DFT results

DFT (PBEsol) predicts that trigonal BaCu₂GeS₄ [P3₁21, No. 152] (-0.8% isotropic strain within the (0001) plane) (remark: without LO-TO splitting) has a highest phonon wavenumber at q = 0 (without LO–TO splitting) of 389 cm^-1.

DFT (PBEsol) gives InScY4Sb6 [Cm] an atomic volume of 34.4 Å³/atom.

r2SCAN+D3(BJ)-ATM gives ZrTa2PdZn2 [I4mm] an atomic volume of 16.7 Å³/atom.

r2SCAN+rVV10 predicts that monoclinic NiS₂SeSn [C2/m, No. 12] has an atomic volume of 23.2 Å³/atom.

DFT (r2SCAN) predicts that monoclinic AsInS [P2₁/m, No. 11] (+1.6% uniaxial strain parallel to [100]) has a lowest optical-branch frequency at the BZ center (negative for an imaginary mode) of 31.79 cm^-1.

PET-MAD-S 1.6 (machine-learned potential) gives CuNbO3 [C2/m] (-3% biaxial strain in the (100) plane) an atomic volume of 13.0 Å³/atom. In experiments on unstrained CuNbO3 (C2/m), the volume is 13.54 Å³/atom (diffraction).

r2SCAN0 gives GeSi3 [C2/m] an atomic volume of 20.5 Å³/atom.

DFT (PBEsol) predicts that rhombohedral ordered In₀.₅Al₀.₅N [R3m, No. 160] (+0.8% isotropic strain within the (101̄0) plane) has a total energy per atom referenced to zero strain of 1.544 meV/atom and an average in-plane stress (tensile positive) of 2.458 GPa.